Computed values

At the HSE06@PBE level, the (11-20) face of layered hexagonal AlN (16.5 Å thick film) shows a theoretical minimum direct band gap of 3.188 eV. As measured, AlN (F-43m) has a smallest direct gap of 5.93 eV (film, spectroscopic ellipsometry).
At the PBEsol level, the (001) face of NaSbO2 in No. 15 (4.4 Å thick film) shows a theoretical minimum direct band gap of 2.422 eV.
At the HSE06@PBE level, a film with its surfaces parallel to the (0001) planes of SrCd2P2 (with a thickness of about 15 Å, orientation given in the ordered crystal's own axes) shows a theoretical minimum direct band gap of 1.382 eV.
At the PBE level, the (11-20) face of AgCuBr2 in No. 156 (4.2 Å thick film) shows a theoretical minimum direct band gap of 1.436 eV.
At the HSE06@PBE level, the (11-20) face of ordered Ga0.25Al0.75N in No. 156 (7.8 Å thick film) shows a theoretical minimum direct band gap of 3.685 eV. In the lab, Ga0.25Al0.75N (alloy, wurtzite, P63mc) shows a band gap of 5.25 eV (film, 300 K, deep-UV photoluminescence).
According to PBEsol, the (001) surface of rock-salt CdS in Fm-3m (10.8 Å film) has a theoretical minimum direct band gap of 1.560 eV. Measurements on bulk CdS (P63mc) find a band gap of 2.42 eV.
According to LDA, a sheet of WMoS4 in Pmma (4 layers) has a theoretical minimum direct band gap of 1.490 eV. Measurements on bulk WMoS4 (alloy, P63/mmc) find a smallest direct gap of 1.92 eV (80 K, reflectance).
According to HSE06@PBE, CsSrCl3 in No. 63 has a theoretical minimum direct band gap of 6.804 eV.
According to PBE0@PBE, the (010) face of Si2GeN4 in No. 11 (4.4 Å thick film) has a theoretical minimum direct band gap of 2.774 eV.
At the HSE06@PBE level, the (100) face of perovskite NaSbO3 in No. 62 (8.2 Å thick film) shows a theoretical minimum direct band gap of 2.594 eV. When bulk NaSbO3 (ilmenite, R-3) is measured, the band gap is 3.6 eV.
According to HSE06@PBE, a nanosheet of WMoSeTe3 in No. 12 (1L) has a theoretical minimum direct band gap of 1.747 eV.
At the HSE06 level, the (11-20) surface of SnCSi in P3m1 (7.3 Å film) (remark: doubtful: the step to a band edge, which was taken from another method's bands, may not hold here) shows a theoretical minimum direct band gap of 0.856 eV.
According to HSE06, B1 CaTe has a theoretical minimum direct band gap of 3.504 eV.
According to PBE0@PBE, Bi2Sb4Se6Te3 in No. 12 has a theoretical minimum direct band gap of 1.269 eV.
According to r2SCAN+D4, the (11-20) face of ordered AlP0.5As0.5 in No. 160 (9.9 Å thick film) has a theoretical minimum direct band gap of 1.535 eV.
According to HSE06@PBE, a nanosheet of Sb2SeTe2 in No. 6 (N = 2 layers) has a theoretical minimum direct band gap of 0.657 eV. Measurements on bulk Sb2SeTe2 (alloy, R-3m) find a band gap of 0.24 eV (300 K, infrared transmission).
According to PBE, the (11-20) surface of Al5P2As3 in R3m (8.0 Å film) has a theoretical minimum direct band gap of 1.441 eV.
According to PW91, a nanosheet of ZrSnS4 in No. 10 (N = 2 layers) (remark: doubtful: the gap is so narrow that the bands may be crossed or inverted) has a theoretical minimum direct band gap of 0.799 eV.
According to r2SCAN, a film with its surfaces parallel to the (001) planes of MgO (around 8 Å in thickness) has a theoretical minimum direct band gap of 4.256 eV.
According to HSE06@PBE, a sheet of BiSbTe3 in C2/m (1 layer) has a theoretical minimum direct band gap of 1.430 eV.
According to PBEsol, the (110) face of 3C-SiC (12.3 Å film with H-terminated surfaces) has a theoretical minimum direct band gap of 1.693 eV. In the lab, bulk SiC (cubic, F-43m) shows a smallest direct gap of 6.0 eV (300 K).
At the PBE level, the (110) face of AgTaS3 in No. 63 (13.2 Å thick film) (remark: doubtful: the gap is so narrow that the bands may be crossed or inverted) shows a theoretical minimum direct band gap of 0.400 eV.
According to HSE06, Bi2Te3 in No. 166 has a theoretical minimum direct band gap of 0.547 eV. As measured, it has a smallest direct gap of 0.18 eV.
At the LDA level, the (11-20) face of CuPt-ordered In0.5Ga0.5P (4.0 Å thick film) shows a theoretical minimum direct band gap of 1.967 eV. As measured, bulk In0.5Ga0.5P (CuPt-ordered, R3m) has a band gap of 1.8 eV (298 K, approximate, spontaneously ordered sample).
According to HSE06@PBE, BaGa2As2 in No. 14 has a theoretical minimum direct band gap of 1.785 eV.
At the LDA level, the (100) surface of GeSiO4 in P-421m (8.5 Å film) shows a theoretical minimum direct band gap of 3.095 eV.
According to PBEsol, a film with its surfaces parallel to the (110) planes of InAs (~9 Å thick, outermost As replaced by Sb) has a theoretical minimum direct band gap of 0.599 eV.
At the PBE+rVV10L level, columbite-type SnO2 shows a theoretical minimum direct band gap of 0.909 eV. In experiments on SnO2 (Pbcn), the band gap is 3.74 eV (film, optical transmission).
According to rev-vdW-DF2, a nanosheet of InGaSSe in No. 8 (N = 2 layers) has a theoretical minimum direct band gap of 1.284 eV.
At the optB88-vdW level, 3R-WS2 shows a theoretical minimum direct band gap of 1.818 eV. As measured, it has a smallest direct gap of 2.06 eV (3R, 77 K, A exciton transition energy, exciton binding not added).
At the PBEsol level, Sc4AlGaN6 in C2/m shows a theoretical minimum direct band gap of 1.472 eV.
At the PBE0@PBE level, a nanosheet of alpha-GeS (N = 3 layers) shows a theoretical minimum direct band gap of 2.655 eV. Experiment gives bulk GeS (Pnma) a smallest direct gap of 1.6 eV (single crystal, room-temperature absorption).